{"formula": "AlInO3", "sg": "P6_3/mmc", "case": "constrained to the InGaO3 lattice", "xc": "GW (G0W0@PBE)", "computed smallest direct gap [eV]": 3.412}
{"formula": "IrLi", "sg": "P-6m2", "xc": "revTPSS", "remark": "doubtful", "average Fermi velocity [10⁵ m/s]": 4.853}
{"formula": "CdLiPd2", "sg": "Fm-3m", "xc": "PBEsol", "density [g/cm^3]": 9.110, "average distance from each atom to its closest neighbor [Å]": 2.699, "length of lattice vector a [Å]": 6.234, "mean distance between the cadmium site and the 8 closest atoms [Å]": 2.699}
{"formula": "Al3As2Sb", "sg": "I-4m2", "case": "+1.5% uniaxial strain along [001]", "xc": "GW (G0W0@PBE)", "computed band gap [eV]": 1.71}
{"formula": "Ba2O6SnTi", "sg": "Fm-3m", "case": "ε_biax = -1% in the (001) plane", "xc": "PET-OMat-S+D3(BJ) (machine-learned potential)", "lowest optical phonon frequency at Γ (imaginary shown as negative) [cm-1]": 123.1}
{"formula": "AsNiTe", "sg": "Immm", "xc": "PET-OMat-S (machine-learned potential)", "remark": "doubtful: it relaxed to a cell whose proportions differ from the given one's by over 8%; without LO-TO splitting", "highest optical phonon frequency at Γ [cm-1]": 238}
{"formula": "CoSiTi", "sg": "P-62m", "case": "uniaxial strain ε = +1% along [1-100]", "xc": "PET-OMat-S (machine-learned potential)", "E_strain [meV per atom]": 0.808, "uniaxial stress (+ tensile, − compressive) [GPa]": 2.045}
{"formula": "ordered Hf0.5Ti0.5O2", "sg": "Cmmm", "xc": "r2SCAN", "energy per atom referenced to the P-4m2 structure [meV per atom]": -75.57}
{"formula": "HfZrSi2Se8", "sg": "I-4m2", "xc": "r2SCAN", "remark": "doubtful: it includes the strain energy of another functional's geometry", "formation enthalpy [eV per atom]": -0.86}
{"formula": "Nb2P3Ta", "sg": "C2", "xc": "BLYP", "mean atomic volume [Å3/atom]": 16.8}
{"formula": "NTa", "sg": "P6_3/mmc", "experiment": "volume 9.89 Å³/atom (diffraction)", "xc": "PBEsol", "mean atomic volume [Å3/atom]": 10.5}
{"formula": "CsH2PO4", "sg": "P21/m", "xc": "PBEsol", "remark": "doubtful: two programs disagree under PBEsol", "lowest optical phonon frequency at Γ (imaginary shown as negative) [cm-1]": -424.2}
{"formula": "cubic Br3CsPb", "case": "ε_biax = -1% in the (111) plane", "experiment": "unstrained Br3CsPb (Pm-3m): volume 40.45 Å³/atom (diffraction)", "xc": "PET-OMat-S (machine-learned potential)", "mean atomic volume [Å3/atom]": 43.0}
{"formula": "CCd2Mg6N", "sg": "P4/mmm", "xc": "PBE", "density [g/cm^3]": 3.811, "average distance from each atom to its closest neighbor [Å]": 2.377, "length of lattice vector a [Å]": 4.410, "lattice parameter c [Å]": 8.885, "mean distance between the magnesium site and the 2 closest atoms [Å]": 2.211}
{"formula": "GaK8NbO8", "sg": "C2/m", "xc": "SevenNet-l3i5 (machine-learned potential)", "formation enthalpy [eV per atom]": -1.50}
{"formula": "CoNi3Si8", "sg": "Cmmm", "case": "ε_biax = +3% in the (001) plane", "xc": "MACE-MPA-0 (machine-learned potential)", "mean atomic volume [Å3/atom]": 13.7}
{"formula": "CGePbSe", "sg": "R3m", "case": "under an applied pressure of 2 GPa", "xc": "PBE", "remark": "doubtful: the gap is so narrow that the bands may be inverted", "electron effective mass m* [m₀]": 0.38}
{"formula": "K5NaSe3", "sg": "P-62m", "xc": "PBEsol", "mean atomic volume [Å3/atom]": 35.4}
{"formula": "rock salt BrNa", "case": "ε_biax = -3.6% in the (001) plane", "experiment": "unstrained BrNa (Fm-3m): band gap 7.1 eV", "xc": "PBEsol", "computed band gap [eV]": 4.20}
{"formula": "B2CoPt", "sg": "I-4m2", "xc": "r2SCAN", "density of electronic states g(E) within roughly 0.2 eV on either side of the Fermi level [states/eV per atom]": 0.264}
{"formula": "AlGa3In2N6", "sg": "Pm", "case": "ε_biax = -0.75% in the (001) plane", "xc": "HSE06@PBE", "computed smallest direct gap [eV]": 1.599}
{"formula": "MnSnSe3", "sg": "R3", "case": "spins alternating (0001) planes", "xc": "PBEsol", "magnetic moment per atom [μB per atom]": 0.21}
{"formula": "NbSnS2", "sg": "P63/mmc", "experiment": "a = 3.324, c = 17.37 Å (hexagonal, Sn-intercalated NbS2), density 5.51 g/cm³ (X-ray density, X-ray powder diffraction)", "xc": "r2SCAN", "length of lattice vector a [Å]": 3.339, "lattice parameter c [Å]": 17.41, "density [g/cm^3]": 5.447, "average distance from each atom to its closest neighbor [Å]": 2.557, "shortest Nb nearest-neighbour distance [Å]": 2.475, "maximum distance from Nb to its first-shell neighbors [Å]": 2.475}
{"formula": "Sn2GeSe3", "sg": "P-3m1", "xc": "PBEsol", "mean atomic volume [Å3/atom]": 25.5}
{"formula": "Al2Cu", "sg": "P-3m1", "case": "uniaxial strain ε = +1.5% along [1-100]", "xc": "PBEsol", "lowest optical phonon frequency at Γ (imaginary shown as negative) [cm-1]": 159.7}
{"formula": "As2Be2Ca", "sg": "P-3m1", "case": "uniaxial strain ε = +2% along [0001]", "xc": "PBEsol", "remark": "without LO-TO splitting", "highest optical phonon frequency at Γ [cm-1]": 456}
{"formula": "CuIn2Sn3", "sg": "P6_3/mmc", "xc": "TPSS", "remark": "doubtful", "density of electronic states g(E) within roughly 0.4 eV on either side of the Fermi level [states/eV per atom]": 0.496}
{"formula": "ordered Sn0.25Si0.75", "sg": "Pmma", "xc": "PBE", "density of electronic states g(E) within roughly 0.2 eV on either side of the Fermi level [states/eV per atom]": 0.119}
{"formula": "Be2GeLiSi", "sg": "P4/nmm", "xc": "PBE", "remark": "doubtful", "density of electronic states g(E) within roughly 0.2 eV on either side of the Fermi level [states/eV per atom]": 0.213}
{"formula": "hexagonal B2Ta", "xc": "PBE", "density of electronic states g(E) within roughly 0.2 eV on either side of the Fermi level [states/eV per atom]": 0.339, "average Fermi velocity [10⁵ m/s]": 8.577, "directionally averaged bare plasma frequency [eV]": 9.009, "ab-plane unscreened plasma frequency [eV]": 8.871, "intraband plasma energy for polarisation parallel to the c axis [eV]": 9.279, "direction-averaged ρλ [10⁻¹⁶ Ω m²]": 5.822}
{"formula": "SbTaO4", "sg": "Cmmm", "xc": "MACE-MPA-0+D3(BJ) (machine-learned potential)", "formation enthalpy [eV per atom]": -2.25}
{"formula": "AlGa2In3P6", "sg": "C222", "xc": "LDA", "computed band gap [eV]": 1.09}